AM05 gives SnInCu (No. 107) a volume per atom of 20.1 Å^3/atom.

revPBE predicts that tetragonal BaTiO3 (P4mm) (at 4 GPa) has a volume per atom of 13.2 Å^3/atom. As measured, BaTiO3 (P4mm) at ambient pressure has a volume of 12.81 Å³/atom (298 K, diffraction).

DFT (PBEsol) predicts that ZnCu2Ni (No. 123) (+2% (001) biaxial strain) has a volume per atom of 11.6 Å^3/atom. In experiments on unstrained ZnCu2Ni (P4/mmm), the volume is 12.01 Å³/atom (diffraction).

PET-OMAD-S (machine-learned potential) gives Cd3HgZn2Se6 (Cm) a volume per atom of 26.2 Å^3/atom.

DFT (PBEsol) predicts that PdNiK4As4 (No. 12) has a volume per atom of 26.6 Å^3/atom.

PBE+D3(BJ) predicts that gray selenium (Se) (-1.2% (0001) biaxial strain) has a volume per atom of 24.0 Å^3/atom. Measurements on unstrained Se (P3121) find a volume of 26.10 Å³/atom (diffraction).

DFT (PBEsol) predicts that In2PN (No. 115) has a volume per atom of 19.9 Å^3/atom.

PET-OMat-S (machine-learned potential) predicts that antiperovskite TlTi3C has a volume per atom of 15.4 Å^3/atom.